First-principles data

- Ba₂SrSeO₆ [Fm3̄m, No. 225], same cell size and shape as Ba₂CaSeO₆: evGW0@PBEsol calculated band-gap energy 5.77 eV
- orthorhombic BeSiN₂, at p = 10 GPa: DFT (LDA) calculated band-gap energy 4.89 eV
- PdAu₂AgIn [P3m1, No. 156], same cell size and shape as CoAu₂AgIn: r²SCAN+rVV10 calculated band-gap energy 0.00 eV
- K2Na2SeTe [P4mm]: DFT (LDA) calculated band-gap energy 1.87 eV
- Y₂ScInN₄ [Pmmm, No. 47]: hybrid DFT (HSE06) calculated band-gap energy 1.77 eV
- HfZrNiS₄ [Cm, No. 8]: DFT-PBEsol calculated band-gap energy 0.00 eV
- ferroelectric LiTaO₃: OFR2 calculated band-gap energy 3.82 eV; vs experiment: band gap = 4.7 eV
- SrNiTeO₆ [P312, No. 149], (0001) biaxial strain, ε∥ = +3.6%, ε⊥ = 0: PBEsol+U calculated band-gap energy 1.39 eV
- Mg₆La₄AgAu [Fmm2, No. 42]: DFT (r2SCAN) calculated band-gap energy 0.00 eV
- Al3PAsSb [C222], -2% uniaxial strain along [010]: GW (G0W0@r²SCAN) calculated band-gap energy 1.65 eV
- HIrS₂ [P3m1, No. 156]: hybrid DFT (HSE06) calculated band-gap energy 2.67 eV
- AlSiCN [P3m1, No. 156]: HLE17 calculated band-gap energy 4.33 eV
- Zn₃STeSe [Cc, No. 9]: evGW0@r²SCAN calculated band-gap energy 2.73 eV
- Ba₃AlN₃ [P6₃/m, No. 176]: hybrid DFT (HSE06) calculated band-gap energy 1.13 eV
- Ag2LuGaSe4 [I-4]: PBE0 calculated band-gap energy 2.83 eV
- ScZrMo4 [F-43m]: WC calculated band-gap energy 0.00 eV
- TaVGe [P4/nmm, No. 129]: hybrid DFT (HSE06) calculated band-gap energy 0.00 eV
- TaNb₅As₂P₄ [Imm2, No. 44]: vdW-DF3-opt2 calculated band-gap energy 0.00 eV
- RhNi₂Ag₃ [P4/mmm, No. 123]: hybrid DFT (HSE06) calculated band-gap energy 0.00 eV
- In₂Al₃P₂Sb₃ [R3m, No. 160], at p = 0.5 GPa: CAM-B3LYP calculated band-gap energy 2.94 eV
- Ga₂AlN₃ [P31m, No. 157]: hybrid DFT (HSE06) calculated band-gap energy 3.93 eV; vs experiment: Ga2AlN3 (alloy, P63mc): band gap = 4.09 eV (film, photoluminescence peak)
- CaCu₂Zn₂ [I4/mmm, No. 139]: HSE12s calculated band-gap energy 0.00 eV
- MgCd₃S₃Se [P3m1, No. 156], (0001) plane strained biaxially by +1.2%: WC calculated band-gap energy 1.14 eV
- In3Ga2AlP6 [Pmm2]: hybrid DFT (HSE06) calculated band-gap energy 2.08 eV